[DFT-PBEsol] HfZrSi2 (Pmmm): lattice constant a = 3.827 Å, lattice constant b = 3.869 Å, lattice constant c = 4.665 Å, density = 7.835 g/cm³, mean distance to the nearest neighbour = 2.721 Å
[DFT-PBEsol] Zn2CdO3 (I-4m2), +1.5% biaxial strain in the (001) plane (remark: without LO-TO splitting): highest zone-center phonon = 497 cm-1
[SevenNet-l3i5 (machine-learned potential)] GaCuO2 (R3m): shear modulus (Hill average) = 18.59 GPa, Young's modulus (Hill average) = 52.54 GPa, elastic constant C11 = 132.7 GPa, elastic constant C12 = 85.26 GPa, elastic constant C13 = 86.00 GPa, elastic constant C33 = 127.6 GPa
[DFT (LDA)] GaS (P63/mmc), started as wurtzite (remark: doubtful: it includes the strain energy of another functional's geometry): energy relative to the P-6m2 structure = 291.0 meV/atom
[DFT-PBEsol] SnMgNa2 (P63/mmc): volume = 27.2 Å³/atom [expt.: volume 27.85 Å³/atom (293 K, diffraction)]
[DFT-PBE] AuAg8In2Sb (Amm2), -1.6% biaxial strain in the (001) plane: longest distance from Sb to its first shell of neighbours = 3.341 Å, strain normal to the (001) plane = 2.053 %
[DFT-PBE] GaAl2AsSb2 (P3m1), -0.75% biaxial strain in the (0001) plane: strain normal to the (0001) plane = 0.363 %
[rev-vdW-DF2] BN (P-6m2) (remark: without LO-TO splitting): highest zone-center phonon = 1345 cm-1 [expt.: BN (hexagonal, AA' stacking, P63/mmc): highest zone-centre phonon 1366 cm⁻¹ (Raman spectroscopy)]
[PBE+D4] NaCl-type LaAs, -1.5% biaxial strain in the (110) plane: volume = 28.4 Å³/atom [expt.: unstrained LaAs (Fm-3m): volume 28.72 Å³/atom (diffraction)]
[DFT-PBE] Pb2GeSi (C2/m): density of states within about 0.2 eV of the Fermi level = 0.406 states/eV per atom
[DFT-PBE] Ni3Fe (Cmmm): magnetic moment = 1.14 μB/atom [expt.: Ni3Fe (Pm-3m): saturation moment per atom 1.183 μB (magnetic induction)]
[DFT-PBEsol] VTaO5 (P2/m): volume = 12.5 Å³/atom [expt.: VTaO5 (Pnma): volume 16.19 Å³/atom (diffraction)]
[revPBE] MoW4N5 (P-6m2), +1% uniaxial strain along [0001]: density of states within about 0.2 eV of the Fermi level = 0.569 states/eV per atom
[DFT-PBEsol] HfTiS6, sheet, -2% biaxial strain in its plane (remark: doubtful): electron affinity = 5.30 eV
[DFT-PBE] cubic perovskite CaSnO3 (Pm-3m): Poisson's ratio (Hill average) = 0.265, longitudinal speed of sound in a polycrystal = 7.139 km/s, transverse speed of sound in a polycrystal = 4.034 km/s, elastic Debye temperature = 562.2 K [expt.: CaSnO3 (orthorhombic, Pnma): longitudinal speed of sound 6.97 km/s (polycrystal); CaSnO3 (perovskite structure, Pnma): transverse speed of sound 3.87 km/s (polycrystal)]
[DFT-r2SCAN] AlB3Sb4 (P-43m), +4.5% shear strain between [001] and [110]: energy relative to the unstrained cell = 9.293 meV/atom, shear stress = 3.178 GPa